With HSE06 hybrid DFT, we obtain for Zn8SeTe7 (Pmm2) a theoretical lowest direct bandgap of 1.996 eV and a median of the optical transition energies of 5.435 eV.
Calculations on LaY₃Ag₂ (P4/mmm) (uniaxial [110] strain of +2.4%) with PBEsol+SOC yield a density of states within about 0.2 eV of the Fermi energy of 1.142 states/eV per atom, an energy relative to the unstrained structure of 3.051 meV atom⁻¹ and a tension-positive uniaxial stress of 1.496 GPa.
Calculations on CoCl₃ (P-31m) with r2SCAN+rVV10 yield a theoretical density of 3.409 g/cc, an average distance from each atom to its closest neighbor of 2.237 Å, an a of 5.707 Å, a lattice parameter c of 5.710 Å and a minimum pair distance r_min around Co sites of 2.237 Å.
Calculations on ZrMo₂O₈ (C2/m) (uniaxial [001] strain of +1.6%) with HSE06+D3(BJ) yield a theoretical bandgap energy of 4.3 eV.
Calculations on BaSrHg₂P₂ (P-3m1) with MS2 yield a formation energy per atom of -0.6 eV/atom.
With AM05, we obtain for B2 TiRu a V/N of 14 Å3/atom. Experiment gives it a volume of 14.47 Å³/atom (diffraction).
Calculations on Sc2Ti2Ir3 (R-3m) with GGA-PBEsol yield a theoretical bandgap energy of 0.0 eV.
With SOGGA11, we obtain for Ruddlesden-Popper Sr₂TiO₄ (I4/mmm) (+3% shear, axes [110] and [001]) an energy relative to the unstrained structure of 2.439 meV atom⁻¹ and a τ_shear of 1.812 GPa.
With LAK, we obtain for TiWAl6 (C2/m) (-1% uniaxial strain along [100]) a density of states within about 0.2 eV of the Fermi energy of 0.174 states/eV per atom.
Calculations on Ni3Sn (P63/mmc) with PBEsol+DMFT yield a largest persistent d-electron local moment in the paramagnet of 0.091 μ_B, a largest instantaneous d-electron local moment of 0.985 μ_B and a quasiparticle mass enhancement of 1.513.
With r2SCAN meta-GGA, we obtain for SrCa4Mg (P4/mmm) a C33 of 18.78 GPa, a C44 of 16.90 GPa, a Poisson's ratio from the Hill-averaged bulk and shear moduli of 0.326, a polycrystalline longitudinal sound velocity of 3.921 km s⁻¹, a transverse wave speed cT in a polycrystalline solid of 1.991 km s⁻¹ and a θD from elastic constants of 192.1 K.
With GGA-PBEsol, we obtain for Ca₂MnSbO₆ (C2/m) (+2.4% shear, axes [001] and [010]) (remark: not the ground state) a maximum local spin moment of 3.253 μ_B, an energy relative to the unstrained structure of 1.717 meV atom⁻¹ and a τ_shear of 1.953 GPa.
Calculations on LiBaYICl₅ (P1) with HSE06 hybrid DFT yield a theoretical lowest direct bandgap of 5.404 eV.
With r2SCAN meta-GGA, we obtain for RaSr₂Pb₆As₆ (P-31m) a theoretical density of 7.236 g/cc, an average distance from each atom to its closest neighbor of 2.963 Å, an a of 9.009 Å, a lattice parameter c of 6.837 Å and a ⟨dNN⟩ (Pb site, 4-fold coordination) of 3.032 Å.
Calculations on ZrPdSi (P6₃mc) with MS0 yield a formation energy per atom of -0.9 eV/atom.
Calculations on V₂GaS₄ (I4₁/amd) (uniaxial [110] strain of +2%) with EV93 yield a total magnetic moment per atom of 0.0 μ_B/atom.
Calculations on TaAlGe (Cmcm) (cell parameters taken from HfAlGe) with GGA-PBEsol yield a density of states within about 0.2 eV of the Fermi energy of 0.322 states/eV per atom.
With GGA-PBEsol, we obtain for CaFe₂Si₂ (I4/mmm) (uniaxial [001] strain of -2%) a mean ε_trans of 0.791 %.
With SevenNet-0 (machine-learned potential), we obtain for Sc4AgNi2Zn (R-3m) a V/N of 18 Å3/atom.
With GGA-PBEsol, we obtain for InGaP2 (P3m1) (-1.5% biaxial strain in the (0001) plane) a V/N of 22 Å3/atom.
Calculations on Cu2GeSe3 (Fdd2) (at 6 GPa) with vdW-DF-cx yield a density of states within about 0.4 eV of the Fermi energy of 0.116 states/eV per atom.
With G0W0+BSE, we obtain for NaGaCl₃Br (Cm) (uniaxial [010] strain of -3.6%) a lowest direct exciton binding energy of 1.535 eV, an E_opt (first bright exciton) of 5.869 eV and a refractive index at 589 nm including excitonic effects of 1.692.
Calculations on Ba₄Ta₂O₉ (P6₃/m) (uniaxial [1-100] strain of +1.2%) with GGA-PBEsol yield an energy relative to the unstrained structure of 0.732 meV atom⁻¹ and a tension-positive uniaxial stress of 1.122 GPa.
Calculations on Cs₃Au₂I (P4/mmm) with vdW-DF2 yield a directionally averaged hole effective mass (harmonic mean) of 0.464 m0, a G_VRH of 6.92 GPa, a modulus of elasticity (Hill average) of 17.51 GPa, a C11 of 23.07 GPa and a C12 of 7.28 GPa.